Computed values

CuGaSi2P4 in Pmn21, orthorhombic
functional: r2SCAN
volume per atom: 18 A^3/atom

RbPt3B in P6/mmm, hexagonal
functional: r2SCAN
volume per atom: 16 A^3/atom

TlGaO2 in R32, rhombohedral
functional: r2SCAN
volume per atom: 16 A^3/atom

Na3CoC3O3 in P-62m, hexagonal
functional: r2SCAN
volume per atom: 15 A^3/atom

ThSbSe in P4/nmm, tetragonal
functional: r2SCAN+rVV10
volume per atom: 27 A^3/atom

YHSe in P-6m2, hexagonal
functional: r2SCAN+D4
volume per atom: 17 A^3/atom

HgBr in C2/m, monoclinic
functional: optB86b-vdW
volume per atom: 31 A^3/atom
expt.: HgBr (I4/mmm): volume 30.00 Å³/atom (diffraction)

TiCoGe in P-62m, hexagonal
functional: PBEsol
volume per atom: 13 A^3/atom